Compound & Symmetry & Case & expt. & Theory & Calculated minimum direct energy gap [eV] \\
\hline
trigonal B3N2Sb & P31m & - & - & mBJ & 2.554 \\
W3MoO12 & P4 & -3% biaxial strain in the (100) plane, other dimensions held & - & PBE0@PBE & 3.082 \\
tetragonal Ca2InO6Ta & P4/mmm & - & - & GGA-PBE & 2.806 \\
perovskite BaO3Sn & - & - & smallest direct gap 3.1 eV (cubic perovskite, single crystal, optical transmission) & HSE & 2.349 \\
tetragonal AuLiO & I4/mmm & same cell size and shape as LiAgO & - & HSE & 2.659 \\
beta-N4Si3 & P63/m & (11-20)-plane biaxial strain: +3% & unstrained N4Si3 (cubic spinel, Fd-3m): band gap 4.8 eV (powder, soft X-ray absorption and emission spectroscopy) & HSE & 5.521 \\
marcasite FeS2 & Pnnm & - & - & HSE03 & 2.432 \\
tetragonal ordered Hf0.5Zr0.5O2 & P4/mmm & - & - & GGA-PBE & 3.385 \\
6H-CSi & - & initial space group P63mc & CSi (3C, F-43m): smallest direct gap 5.8 eV (X5v-X1c critical point transition, assigned with band calculation, reflectivity) & LDA & 3.160 \\
RbPbI2Br & Pmmm & - & - & PBE0@PBE & 3.576 \\
GeHfO4 & P21 & - & - & HSE06@PBE & 6.192 \\
ScNbO4 & P-4m2 & - & ScNbO4 (monoclinic wolframite-type, P2/c): band gap 4.8 eV (powder, UV-vis diffuse reflectance) & LDA & 2.084 \\
pyrite-type Se2Zn & - & - & - & rSCAN & 1.327 \\
orthorhombic AlIn2N3 & Cmc21 & (100)-plane biaxial strain: -2.4% & - & HSE & 2.041 \\
M'-O4TaY & - & (100)-plane biaxial strain: +3% & unstrained O4TaY (C2/c): band gap 5.0 eV (transmittance) & LDA & 4.256 \\
orthorhombic Al3AsP2 & Imm2 & (001)-plane biaxial strain: +0.8% & - & GW (G0W0 from PBE) & 2.322 \\